crystal, space group, case, method, remark, result, experimental value
gaseous Zn(acac)2(PMe3), -, acac: acetylacetonato, PBE0-D3(BJ), -, "total dipole moment 3.40 D; HOMO level -6.03 eV; calculated HOMO-LUMO separation 5.36 eV; zero point energy 889.5 kJ mol⁻¹; standard absolute molar entropy, 298 K 738 J/(mol K); harmonic IR peak position of the most intense band 1660 1/cm", -
"atomic O adsorbed on W(110), with half a layer of O in threefold hollows (2×1)", -, 0.88 adsorbates per nm², vdW-DF2, a bond of the surface opens, closest bonding distance of adsorbate O to surface W 2.09 angstrom, -
chlorinated monoclinic HfO2(-111) surface at a Cl coverage of 9.2 nm⁻², -, "reaction Hf(OCH3)2* + Cl* + CH3OH(g) → Hf(OCH3)3* + HCl(g) at a top Hf atom (originally bonded to 4 O and 3 Cl), in-plane supercell area: 1.31 nm2", rev-vdW-DF2//r2SCAN+rVV10, not checked against measurements; includes the strain of a crowded layer; may include a rearrangement of the surface, energy of reaction for ligand uptake -0.58 eV, -
reaction ScBr* → Sc* + Br* on Al/Sc-terminated Al3Sc(111) precovered with 12.1 N per nm², -, periodic surface cell of 1.16 square nanometres, harmonic transition-state theory on rev-vdW-DF2, "this method missed its lab check on clean surfaces' barriers; the surface itself rearranges; the layer rearranges into a higher form than its reference, and a lower one may exist; the layer rearranges into a lower form than its reference; an adsorbed state may be short-lived; the layer has a lower arrangement that the search missed; the barrier may be too high, as the path starts above the reactants' lowest state; the saddle has no imaginary mode on a rigid slab; may include a further rebuilding of the surface", "log10 kb (s⁻¹ per site, unit coverages) at 300 °C 6.8", -
O interstitial at the asymmetric Σ17 (1 -5 5)/(-7 -1 1) grain boundary in bcc Mo (misorientation 61.9°), -, "site at rank 57 of 60 in descending stability according to a machine-learned interatomic potential, solute atoms per area 0.71 nm⁻²", r2SCAN + Landauer transport, this method missed its lab check on pure metals' clean boundaries, "segregation-induced change in GB specific resistance 0.038 fΩ m²; specific resistance 0.990 fΩ m²; electron reflection coefficient R (mean), (1 -5 5) side incidence 53.1 %; electron reflection coefficient R (mean), (-7 -1 1) side incidence 55.6 %; Landauer conductance divided by cross-sectional area 0.5490 ×10¹⁵ S/m²", -
the reaction cyclo[C(CHCH2)CHCHCHCHCH]* + O* → cyclo[C(CHCH)CHCHCHCHCH]* + OH* on Ru(10-11), -, -, harmonic transition-state theory on optB88-vdW//rev-vdW-DF2, the same calculation in rev-vdW-DF2 missed its lab check on barriers, "log10 of the forward rate constant in site⁻¹ s⁻¹ at 200 °C and unit coverages -1.2; log10 of the forward rate constant in site⁻¹ s⁻¹ at 300 °C and unit coverages 1.3; log10 of the forward rate constant in site⁻¹ s⁻¹ at 400 °C and unit coverages 3.1; log10 kb (s⁻¹ per site, unit coverages) at 300 °C 4.3", -
wurtzite GaN with Y on 33.3% of the cation sites, -, "(0001) film at -2% biaxial strain, one quasi-random Ga32Y16N48 cell, lowest unconstrained path found for polarization reversal in 48 formula units", LDA, not checked against measurements, polarization switching barrier 57.0 meV per formula unit, -
clean (2 × 1) Si(001) surface, -, "band of the bend of SiH bonded to C and two Si (mixed with the skeletal bend at C bonded to four Si; C-Si stretch of SiH bonded to C and two Cl; the higher in wavenumber of 2 such; one mode per cell) at the reacting site after the step SiH2Cl2(g) → SiHCl2* + H* (at the two atoms of one dimer (bare Si and bare C)), slab model with a cell area of 2.4 nm²", r2SCAN+rVV10, the product may have lower forms, proportion of the band due to the named motion 51 %, -
a-SiO2 with a low mass density, -, "one He atom, at the transition state in the bottleneck of one simulation cell, within a ring of 8 Si and 8 O, centered 2.31 Å from the nearest atom of the unperturbed glass, shortest contact He···O 2.44 Å", r2SCAN+rVV10, the glass is a bond-switching model, highest harmonic frequency of the guest (host atoms fixed) 380 1/cm; 2nd highest harmonic frequency of the guest (host atoms fixed) 140 1/cm, -
elementary step AlHI* + * → AlH* + I* on Cu(111), -, -, rev-vdW-DF2, -, "length of the breaking Al-I bond in the transition state 3.27 angstrom; rigid-slab imaginary frequency at the first-order saddle point, given as a positive number 35 1/cm; q_ads(TS), net Bader charge 0.62 e; ZPE correction to the forward barrier 0.00 eV", -
a-InGaZnO4 at a low density of 5.53 g/cm³, -, "O atom (bonded to 1 In, 1 Ga and 1 Zn at 1.79 to 2.06 Å), pristine structure from quench run 7", LAK on r2SCAN geometries, such values missed their lab check; a learned potential made the glass, ¹⁷O C_Q 4.92 MHz, -
substitutional F at the Si site 0.6 Å below the Co/Si-terminated CoSi(100) surface, -, F moves off-site on relaxation, RPBE on rescaled rev-vdW-DF2 geometries, "the same calculation in rev-vdW-DF2 missed its lab check on pure metals; the clean slab may be magnetic; metastable, as the impurity lies lower away from the site", "substitutional formation energy E_f (μ_F from gaseous HF minus 1/2 H2, μ_Si from bulk solid Si) 2.09 eV", -
hcp lead, "P6_3/mmc, no. 194", -, r²SCAN, -, lattice parameter along the a axis 3.505 angstrom; c-axis length 5.827 angstrom, "a = 3.48, c = 5.59 Å (diffraction)"
polar orthorhombic Hf0.5Zr0.5O2 (space group 29) with cation-site Y at 6.25% and compensating O vacancies on 1.56% of the O sublattice, -, "(001) film, -3% biaxial strain, one Hf15Zr15Y2O63 SQS, lowest-barrier unconstrained switching path found, 32 f.u.", r²SCAN, not checked against measurements; the path passes a structure below both polar states, polarization switching barrier 24.8 meV per formula unit, -
PZT 50/50 (Pb2ZrTiO6), "R3m, no. 160", "carbon at an interstitial site (C_i), under the most favourable growth conditions for the dopant, Δμ_C = -0.09 eV relative to the elemental phase", r2SCAN with HSE06 band edges, a lower state may be missing; not checked against measurements, formation energy (EF = Eg/2) 2.09 eV, -
N vacancy near the interface of a Si3N4 layer on the polar faces of Al0.25Ga0.75N, -, "1.8 Å inside the a-Si3N4 layer, measured from interface 2 with the N-face (000-1) of Al0.25Ga0.75N, site bonded to 3 Si atoms", TASK, one site in one model; the same calculation in HSE06 missed its lab check, "disproportionation energy U_eff for 2 D^q → D^(q+1) + D^(q−1), q = +2 0.89 eV", -
AlOs, "Pm-3m, no. 221", "neutral aluminum vacancy (V_Al), reconstructed geometry, one Os leaves its site to form an antisite Os_Al, μ_Al = μ(pure Al)", PBEsol on rescaled r2SCAN geometries, not checked against measurements, ΔEf 3.08 eV, -
clean (0001)-oriented α-Al2O3 surface, -, "C atom (bonded to 2 H, C and Zn, and to Al of the surface; C-C 1.54 Å, C-Zn 2.02 Å, C-surface Al 2.31 Å) of intact adsorbed ZnEt2, adsorbate coverage of 0.73 per nm²", PBEsol ΔSCF on r2SCAN+rVV10 geometries, "not checked against measurements; at best metastable, as a reacted form is lower", "core-level C 1s binding-energy shift (relative to C bonded to 2 H, C and Zn in gaseous ZnEt2) 0.56 eV", -
undercoordinated Si atom with a dangling bond and bonds to one O and two Si near the dielectric-semiconductor interface in model 2 of the HfO2/SiO2/Si(001) stack, -, "depth 0.6 Å in the Si, lower (001) face against SiO2, interface 4", TASK, one site in one model; one charge is only metastable; the same calculation in HSE06 failed its lab check, "Et − Ev (+1/0), Si -0.22 eV", -
gas-phase dissociation SiMe2(NHMe)⁺ → SiMe(NHMe)⁺ + CH3, -, -, ωB97M-V//ωB97X-D3(BJ), not checked against measurements, reaction energy for dissociation at 0 K 4.29 eV, -
free pair of neutral zirconium and platinum atoms, -, "zero of energy at infinitely separated atoms, lowest electronic state obtained", scalar-relativistic Hartree-Fock, "not checked against measurements; lacks spin-orbit coupling, which matters here", interatomic potential at 1.8 Å 3.414 eV; interatomic potential at 2 Å -0.011 eV, -
amorphous In-Zn oxide (In:Zn = 1:3), -, "Zn atom (bonded to 4 O at 1.97 to 2.00 Å) (the lower in coupling of 2 such), defect-free, quenched sample 1", LAK on r2SCAN geometries, "such values missed their lab check; a learned potential made the glass; the sign means little, as η is near 1", ⁶⁷Zn quadrupole coupling C_Q (eQV_zz/h) -15.2 MHz, -
Ru atom inserted into amorphous W39Si23N38, -, "starting positions at the largest voids, after relaxation, mean over sites", r²SCAN, not checked against measurements; a learned potential made the glass; the glass settled further at some sites, formation energy with μ_Ru = E(bulk Ru) 0.35 eV, -
wurtzite ZnO alloyed with Mg at 66.7% of the cation sites, -, "(0001) film, 0% biaxial strain, one Mg32Zn16O48 SQS", GGA-PBEsol, not checked against measurements, electromechanical coupling factor kt² 19.1 %, -